rev-vdW-DF2 gives Sn2Si4C3Ge3 (P3m1, no. 156) ((0001)-plane biaxial strain: +2.4%) a volume of 18.2 Å³ per atom.

GGA-PBEsol predicts that Cd2Mg2SeTe3 (Cm, no. 8) has a volume of 31.8 Å³ per atom.

GGA-PBEsol predicts that Co3Pd3Si2 (Pmmm, no. 47) has a volume of 12.2 Å³ per atom.

HSE gives an atomically thin sheet of GeBi2Te4 (uniaxially strained by +2% along a shortest lattice vector, transverse dimensions unchanged) an electron affinity of 4.25 eV.

r²SCAN predicts that NbBiPb2O6 (Amm2, no. 38) (-3% biaxial strain in (010), no Poisson relaxation) has a calculated smallest direct gap of 2.102 eV.

GGA-PBEsol predicts that L10 ZnPt (P4/mmm, no. 123) has a volume of 14.0 Å³ per atom. Experimentally, it has a volume of 14.40 Å³/atom (diffraction).

PBE+U predicts that V2SeO6 (P42/mnm) has a formation energy of -1.93 eV per atom.

GFN1-xTB (tight binding) gives W4S7Se (Pm, no. 6) (ε_[010] = +0.5%, uniaxial) a volume of 17.3 Å³ per atom.

GGA-PBEsol gives AgNb (Cmme, no. 67) a density of states within about 0.2 eV of the Fermi level of 0.596 states/eV per atom, a mean Fermi velocity of 5.405 10⁵ m/s, a Drude plasma energy (mean over directions) of 5.841 eV and a resistivity times mean free path, ρλ (mean over directions) of 9.333 10⁻¹⁶ Ω m².

SevenNet-l3i5 (machine-learned potential) gives GaIn2As3 (Imm2, no. 44) ((001)-plane biaxial strain: +2%) a lowest optical phonon at the zone centre (negative if imaginary) of 58.14 cm⁻¹.

GGA-PBEsol gives B20 manganese silicide ((001)-plane biaxial strain: +1%) a density of states within about 0.2 eV of the Fermi level of 0.667 states/eV per atom, a spin polarisation near the Fermi level of -42.13 %, a largest spin moment on one atom of 0.947 μB, an energy relative to the unstrained cell of 3.081 meV/atom and a mean in-plane stress, positive in tension of 4.513 GPa. As measured, unstrained MnSi (B20, P213) has an ordered moment of 0.4 μB (for Mn, approximate, low-temperature helical phase).

GGA-PBE gives Si2CGe (R3m, no. 160) a volume of 15.4 Å³ per atom.

r²SCAN gives NaYMnO4 (Pbcm) a largest spin moment on one atom of 2.730 μB.

MACE-MPA-0 (machine-learned potential) predicts that PbCaSb4O12 (P-31m) (remark: without LO-TO splitting) has a highest zone-center phonon frequency of 643 cm⁻¹.

HSE06@PBE gives CdSnO2 (P4mm, no. 99) (cell parameters taken from SnZnO2) a calculated band gap of 0.93 eV.

MACE-MPA-0 (machine-learned potential) predicts that Ni6Pd5Mn (P4/mmm, no. 123) has an elastic constant C44 of 112.3 GPa, a Poisson's ratio (Hill average) of 0.322, a longitudinal speed of sound in a polycrystal of 5.068 km/s, a transverse speed of sound in a polycrystal of 2.597 km/s and an elastic Debye temperature of 367.5 K.

r²SCAN gives perovskite KMgF3 (Pm-3m) a density of 3.169 g/cm³, a mean distance to the nearest neighbour of 2.155 Å, a lattice constant a of 3.981 Å and a mean distance from the Mg site to its 6 nearest neighbours of 1.990 Å. As measured, it has a density of 3.151 g/cm³ (perovskite, single crystal, 298 K, bulk density) and a = 3.99 Å (cubic perovskite).

GGA-PBEsol predicts that PbSnO3 (P4mm) (on the lattice of PbTiO3) (remark: doubtful) has a static dielectric constant of 111.7. Experimentally, unstrained PbSnO3 (phase not stated) has a static permittivity of 12 (ceramic, 293 K, at 1 MHz, high dielectric loss).

GGA-PBEsol predicts that AuCuNiSn (F-43m) has a formation energy of 0.05 eV per atom.

HSE06@PBE predicts that Sn2SrCaO6 (P4/mmm, no. 123) (P = 4 GPa) has a calculated band gap of 3.69 eV.

GGA-PBEsol gives rock-salt neodymium monosulfide (+2% biaxial strain in (001), no Poisson relaxation) a net magnetic moment of 1.86 μB per atom.

LDA predicts that ScZr3 (Pm-3m, no. 221) (sheared by +3.38% between the [110] and [001] axes) has a density of states at the Fermi level of 1.399 states/eV per atom, an energy relative to the unstrained cell of 3.816 meV/atom and a shear stress of 1.627 GPa.

rev-vdW-DF2 predicts that gallium monosulfide (R-3m, no. 166) (-3% [1-100] uniaxial strain, lateral dimensions fixed) has a calculated smallest direct gap of 1.636 eV. In the lab, GaS (3-layer polytype, R-3m) shows a band gap of 2.55 eV (film, room-temperature photoluminescence).

GGA-PBEsol predicts that HfO2 (P42/nmc) has a volume of 10.8 Å³ per atom. Measurements on HfO2 (P21/c) find a volume of 11.53 Å³/atom (diffraction).

PET-OMAD-S (machine-learned potential) predicts that Al7CuNb2Ta (Cm, no. 8) has a formation energy of -0.27 eV per atom.

LDA predicts that Pb2ZrSnO6 (R3m) has a mean electron effective mass of 0.34 electron masses.

PBE+D3(BJ) predicts that SbGaSe2Te (R3m, no. 160) has a formation energy of -0.29 eV per atom.

LDA gives an atomically thin sheet of TiZrP2Cl2 (remark: doubtful) a work function of 5.80 eV.

PET-OMat-S (machine-learned potential) gives TiWO4 (Cmmm, no. 65) (remark: doubtful: it relaxed to a cell whose proportions differ from the given one's by over 8%; without LO-TO splitting) a highest zone-center phonon frequency of 737 cm⁻¹.

GGA-PBEsol predicts that rubidium cadmium tribromide (P63mc, no. 186) has an energy relative to the Pm-3m structure of -26.64 meV/atom.

rev-vdW-DF2 predicts that MoW (Pmm2, no. 25) (+2.4% [010] uniaxial strain, lateral dimensions fixed) has a calculated band gap of 0.00 eV.

GGA-PBE predicts that palladium monosilicide (F-43m, no. 216) has a density of states within about 0.2 eV of the Fermi level of 0.451 states/eV per atom, a mean Fermi velocity of 9.528 10⁵ m/s and an energy relative to the P213 structure of 326.4 meV/atom.